With HSE06, we obtain for Ta₅Fe (P4/mmm) a density of states within about 0.2 eV of the Fermi level of 0.735 states/eV per atom, a spin polarisation near the Fermi level of 5.59 % and a largest spin moment on one atom of 2.382 μB. Calculations on Sc₃SiC (Pm3̄m) with r2SCAN yield an energy of formation of -0.8 eV/atom. Calculations on a neutral Sc-on-Zn antisite defect (Sc_{Zn}) (site 1 of 3) in Sc₄IrZn₃ (P4/mmm) (32-atom cell) with r2SCAN+rVV10+SOC yield a density of states within about 0.4 eV of the Fermi level of 0.734 states/eV per atom. Calculations on magnesium tetraphosphide (P2₁/c) with r2SCANh yield an onset of strong absorption (10 per μm) of 2.882 eV, a reflectance at 589 nm of 29.00 %, a refractive index at 589 nm of 3.332, an extinction coefficient at 589 nm of 0.091, a refractive index at 193 nm of 2.623 and an extinction coefficient at 193 nm of 2.518. With LDA, we obtain for TaV₂Rh₃Ni₆ (C2/m) (remark: doubtful: it includes the strain energy of another functional's geometry) an energy of formation of -0.3 eV/atom. With SG4, we obtain for a (101̄1)-oriented Ni₃Ge₂ surface (R3̄m) (8.3 Å film) a density of states within about 0.2 eV of the Fermi level of 0.656 states/eV per atom. Calculations on a neutral F self-interstitial (Fᵢ) in strontium hexafluorogermanate (R3̄) (32-atom cell) with PBEsol yield a largest shift of a host atom of 1.669 Å. With PBEsol, we obtain for a (101̄0)-oriented rhenium trioxide surface (P6/mmm) (12.3 Å film) a surface energy of 1.1 J/m2. Calculations on a substitutional Bi impurity at the S site (Bi_{S}) in Mg₂AgInS₄ (I4̄2m) (12.5% Bi) with r2SCAN+D4 yield a net spin moment of the cell of 1 μB and a largest spin moment on one atom of 0.311 μB. With HSE06, we obtain for Si substituting for Sn (site 1 of 3) in Sn3Ge7C2 (Cm) (1 in 9) a density of states within about 0.4 eV of the Fermi level of 0.092 states/eV per atom. With LDA (VWN), we obtain for titanium diselenide (R3̄m) a density of states within about 0.2 eV of the Fermi level of 0.316 states/eV per atom and a mean Fermi velocity of 3.689 10⁵ m/s. With PBEsol, we obtain for AlB2-type zirconium diboride a density of states within about 0.4 eV of the Fermi level of 0.104 states/eV per atom. With HLE17, we obtain for the (100) surface of LaInOSe2 (P4/nmm) (4.1 Å film) an electron affinity of 5.0 eV. With HSE12s, we obtain for a substitutional Na impurity at the Ag site (Na_{Ag}) (site 1 of 2) in Ag₃BiSe₄ (I4̄2m) (1 in 12) a density of states within about 0.4 eV of the Fermi level of 0.132 states/eV per atom. Calculations on SrPtSbAs (Amm2) with PBEsol yield a volume of 24 Å³/atom. As measured, HfB2 (P6/mmm) has a volume of 9.90 Å³/atom (diffraction). Calculations on AlB2-type HfB2 (P6/mmm) with r2SCAN yield a volume of 10 Å³/atom. With HSE06, we obtain for Ba₂SH₂ (P3̄m1) a lattice constant a of 4.502 Å, a lattice constant c of 7.318 Å, a density of 3.992 g/cm³, a mean distance to the nearest neighbour of 2.803 Å and a shortest distance between two atoms of 2.708 Å. With r2SCAN, we obtain for W₆Si₃C₂N (P2) a volume of 13 Å³/atom. With SevenNet-0 (machine-learned potential), we obtain for a (010)-oriented Ag₂GeTe₃ surface (Cc) (20.0 Å film) a surface energy of 0.2 J/m2. Calculations on a (100)-oriented CsCuCoS₂ surface (I4̄m2) (7.7 Å film) with r2SCAN yield a density of states within about 0.2 eV of the Fermi level of 0.297 states/eV per atom and a largest spin moment on one atom of 2.261 μB. Calculations on a substitutional In impurity at the Mg site (In_{Mg}) (site 2 of 2) in Mg₂ZrFeRh₄ (P4/mmm) (1 in 8) with r2SCAN yield a density of states within about 0.4 eV of the Fermi level of 0.238 states/eV per atom, a spin polarisation near the Fermi level of 3.50 %, a net spin moment of the cell of 17.5 μB and a largest spin moment on one atom of 3.510 μB. With r2SCAN, we obtain for Mn4Ir3PtSn4 (P-43m) (remark: not the ground state) an energy of formation of -0.3 eV/atom. In the lab, BaSi2 (Pnma) shows a band gap of 1.24 eV (diffuse reflectance). With HSE06, we obtain for barium disilicide (P4₃32) a computed widest gap near the Fermi level of 0.461 eV and a computed gap between filled and empty levels of 0.461 eV. Calculations on Y₃Pd₂Cd₄ (C2/m) with PET-OMAD-S (machine-learned potential) (remark: doubtful: it relaxed to a cell whose proportions differ from the given one's by over 8%) yield a volume of 22 Å³/atom.